First-principles data

| formula | space group | system | theory | result | expt. |
|---|---|---|---|---|---|
| Na2CoRuO4 | C2/m | +2.4% biaxial strain in the (100) plane | GGA-PBE | density of states N(E) averaged over approximately E_F ± 0.2 eV 0.656 states/eV per atom; spin polarisation near the Fermi level -76.17 %; maximum local spin moment 2.561 μB; strain energy E_s 8.473 meV/atom; mean biaxial stress (tension positive) 4.686 GPa | - |
| diplatinum silicide (Pt₂Si) | P-62m | - | GGA-PBEsol | mean atomic volume 14 Å3/atom | Pt2Si (I4/mmm): volume = 15.49 Å³/atom (diffraction) |
| In₂AlNSb₂ | I-4m2 | - | LAK | density of states N(E) averaged over approximately E_F ± 0.2 eV 0.143 states/eV per atom | - |
| SrTi₃O₆ | R32 | - | MACE-MPA-0 (machine-learned potential) | formation energy from the elements -3.0 eV atom⁻¹ | - |